Simulation summary

HSE06 run on CaGeC2O6 (R-3), same cell size and shape as CaSnC2O6 finished: calculated smallest direct gap = 5.104 eV, median energy of the optical transitions = 8.860 eV
r2SCAN+SOC run on lithium orthoantimonate (I4/mmm) finished: calculated smallest direct gap = 2.866 eV
r²SCAN run on ordered PbS0.5Te0.5 (R3m), ε_biax = -0.5% in the (0001) plane finished: calculated smallest direct gap = 0.870 eV
rVV10 run on C10H14MgN4O8 (P-1), at 3 GPa finished: calculated smallest direct gap = 3.039 eV
r²SCAN run on Zn2PbMgTe4 (Amm2), same cell size and shape as MgCdZn2Te4 finished: calculated smallest direct gap = 1.469 eV
optB88-vdW run on In3Ga4P6As (Cm), -2.25% biaxial strain in the (100) plane finished: calculated smallest direct gap = 1.054 eV
HSE06 run on LaYO3 (R-3), at 3 GPa finished: calculated smallest direct gap = 5.973 eV
LDA run on TiCa2GeO6 (I4/m) finished: calculated smallest direct gap = 3.136 eV
B3PW91 run on LiSb3O8 (C2/m) finished: calculated smallest direct gap = 2.260 eV
GW (G0W0@r2SCAN) run on Ti3SnPb2O9 (Cmmm) finished: calculated smallest direct gap = 2.732 eV, median energy of the optical transitions = 6.742 eV
optB88-vdW run on C5H3I2N (Fmm2) finished: calculated smallest direct gap = 3.227 eV
HSE06+D3(BJ) run on HfSe3 (P21/m), -3% biaxial strain in the (001) plane (remark: doubtful) finished: calculated smallest direct gap = 0.930 eV
M06-SX run on Sr2Ta2O7 (Cmc21) finished: calculated smallest direct gap = 4.994 eV; vs experiment: Sr2Ta2O7 (Cmcm): band gap = 4.6 eV (powder)
HSE12 run on Al3GaN2P2 (P3m1) finished: calculated smallest direct gap = 0.361 eV
vdW-DF3-opt2 run on ordered W0.75Mo0.25O3 (I4mm), uniaxially strained by -1.2% along [100] finished: calculated smallest direct gap = 0.383 eV
mBJ run on Nb2TaSr4LiO12 (I4/mmm) finished: calculated smallest direct gap = 3.559 eV
HSE06 run on hafnium(IV) oxide (Pca21) finished: calculated smallest direct gap = 6.351 eV; vs experiment: HfO2 (phase not stated): smallest direct gap = 5.9 eV
HSE06 run on SrGeP2O8 (C2/m), ε_biax = +1.2% in the (001) plane finished: calculated smallest direct gap = 6.498 eV, median energy of the optical transitions = 14.41 eV
r2SCAN0 run on C20H20S2 (P-1) finished: calculated smallest direct gap = 4.315 eV
HSE03 run on GeN (Pnnm) finished: calculated smallest direct gap = 1.654 eV
revTPSS run on In2BaO4 (P21/m), ε_biax = -0.8% in the (100) plane finished: calculated smallest direct gap = 2.499 eV; vs experiment: unstrained In2BaO4 (monoclinic, P21/c): band gap = 2.8 eV (powder, diffuse reflectance)
HSE06 run on In2Zn2As2SeS (Pm), [100]–[010] shear strain: +3.38% finished: calculated smallest direct gap = 0.916 eV, median energy of the optical transitions = 5.192 eV
GW (G0W0@PBEsol) run on ZrTa3O6 (R-3) finished: calculated smallest direct gap = 2.153 eV
GW (G0W0@r2SCAN) run on Al3PAs2 (I-4m2) finished: calculated smallest direct gap = 2.690 eV